Simulation summary

Compound & Space group & System & expt. & Theory & Theoretical minimum direct band gap [eV] \\
\hline
InGaO$_3$ (0001) surface & R$\bar{3}$, No. 148 & d$_{slab}$ = 18.8 Å & bulk InGaO3 (β-Ga2O3 type, C2/m): band gap = 3.3 eV (approximate) & HSE06@PBE & 3.309 \\
Cu$_2$O & Pn$\bar{3}$m, No. 224 & - & band gap = 2.17 eV (0 K) & HSEsol & 2.102 \\
HfSiO4 & Cmmm & (010) surface, 9.8 Å film & - & HSE06@PBE & 3.057 \\
HfSnO$_4$ (110) surface & I4$_1$md, No. 109 & d$_{slab}$ = 4.8 Å & - & LAK & 2.968 \\
ordered Hf$_{0.5}$Ti$_{0.5}$O$_2$ (100) surface & P$\bar{4}$2$_1$m, No. 113 & d$_{slab}$ = 7.1 Å & - & PBEsol & 2.686 \\
zinc-blende GaN (110) surface & F$\bar{4}$3m, No. 216 & d$_{slab}$ = 9.5 Å & bulk GaN (zincblende, F-43m): band gap = 3.23 eV (298 K) & HSE06@PBE & 2.840 \\
YSc$_2$InN$_4$ (100) surface & I4/mmm, No. 139 & d$_{slab}$ = 11.6 Å & - & HSE06 & 2.078 \\
YCl3 & C2/m & - & - & LDA & 4.355 \\
SnGeSSe & Pmc2$_1$, No. 26 & 2D sheet, 2 ML & - & HSE06@PBE & 1.866 \\
ε-InSe & - & 2D sheet, 3 ML & InSe (P-6m2): optical gap = 1.9 eV (film, 2 layers, 300 K, photoluminescence) & HSE06@PBE & 1.433 \\
ScInN2 & C2/m & (010) surface, 8.0 Å film & - & HSEsol & 0.622 \\
Sb$_2$S$_3$ & C2/m, No. 12 & 2D sheet, 1L nanosheet & bulk Sb2S3 (Pnma): smallest direct gap = 1.72 eV (single crystal, direct, optical absorption) & HSE06@PBE & 1.978 \\
ZrSnS$_2$Se$_2$ & Pm, No. 6 & 2D sheet, 1L nanosheet & - & HSE06 & 1.138 \\
HfZrS2Se2 & Cm & sheet, 1 layer & - & optB88-vdW & 0.780 \\
Sb$_2$Se$_2$Te & R$\bar{3}$m, No. 166 & 2D sheet, 3 ML & - & PBE+D3(BJ) & 0.334 \\
TiPI & P3m1, No. 156 & - & - & LDA & 0.667 \\